Computed values

When the cesium strontium tin iodide Cs2SrSnI6 in P2_1/c is calculated with r2SCAN meta-GGA, the calculated least direct gap is 3.14 eV.
When tantalum dioxide (TaO2) in Immm is calculated with HSE06 hybrid DFT, the calculated least direct gap is 1.59 eV. As measured, TaO2 (P42/mnm) has a band gap of 0.3 eV (film, spectroscopic ellipsometry).
We ran r2SCAN+rVV10 on ordered Sn0.5Si0.5O2 in Pbcn and found that its calculated least direct gap is 3.58 eV.
We ran r2SCAN meta-GGA on the strontium gallium sulfide SrGaS3 in C2/c and found that its calculated least direct gap is 2.79 eV.
When the zirconium molybdenum oxide ZrMoO5 in P2_1/c is calculated with r2SCAN+rVV10, the calculated least direct gap is 2.29 eV.
When Fe2GaVO6 in P1 is calculated with r2SCAN+U, the calculated least direct gap is 1.33 eV.
We ran HSE06 hybrid DFT on BaIr(PO4)2 in C2/m and found that its calculated least direct gap is 1.63 eV.
We ran r2SCAN+rVV10 on BiGa2O5 in Pc and found that its calculated least direct gap is 0.10 eV.
When K3SnOF5 in P2_1 is calculated with HSE06 hybrid DFT, the calculated least direct gap is 4.85 eV and the calculated band gap with spin-orbit coupling is 4.85 eV.
When ScSb3S6 in P2_1/m is calculated with r2SCAN+rVV10, the calculated least direct gap is 1.47 eV.
We ran r2SCAN+U on the lithium manganese aluminum oxide Li3MnAl3O7 in R3m and found that its calculated least direct gap is 2.59 eV.
We ran r2SCANh on the strontium iron nitride SrFeN2 in P2_1 and found that its calculated least direct gap is 0.92 eV, its density is 4.84 g/cm³ and its energy above competing phases is 117 meV/atom.
When the zinc cobalt oxide ZnCoO2 in Pna2_1 is calculated with r2SCANh, the calculated least direct gap is 1.52 eV and the density is 5.52 g/cm³.
We ran r2SCAN meta-GGA on the lanthanum gallium oxide LaGa3O6 in C2 (without spin polarization) and found that its calculated least direct gap is 2.74 eV.
We ran HSE06 hybrid DFT on CuMg4V2O10 in P1 and found that its calculated least direct gap is 2.92 eV, its density is 3.80 g/cm³ and its energy above competing phases is 63 meV/atom.
We ran r2SCAN+U on the barium uranium oxide BaU2O6 in Pnma and found that its calculated least direct gap is 2.29 eV.
We ran HSE06 hybrid DFT on BaGeSi in Pnma and found that its calculated least direct gap is 1.32 eV and its calculated band gap with spin-orbit coupling is 1.18 eV.
We ran HSE06 hybrid DFT on Ba2Mn3CuAs3Te in P4/nmm and found that its calculated least direct gap is 0.89 eV and its calculated band gap with spin-orbit coupling is 0.88 eV.
When the sodium beryllium sulfide Na2BeS2 in Ibam is calculated with HSE06 hybrid DFT, the calculated least direct gap is 4.90 eV.
When InGeO in C2/m is calculated with r2SCAN meta-GGA, the calculated least direct gap is 0.28 eV.
We ran HSE06 hybrid DFT on LiMnF4 in P21/c and found that its calculated least direct gap is 4.28 eV, its density is 3.43 g/cm³ and its energy above competing phases is -13 meV/atom.
We ran r2SCAN meta-GGA on Sr3ZrO5 in C2 and found that its calculated least direct gap is 4.00 eV.
When the cesium potassium magnesium phosphide Cs2KMg3P3 in P4/nmm is calculated with HSE06 hybrid DFT, the calculated least direct gap is 2.02 eV and the calculated band gap with spin-orbit coupling is 2.00 eV.
When strontium metaphosphate (SrP2O6) in P2_1 is calculated with HSE06 hybrid DFT, the calculated least direct gap is 7.78 eV.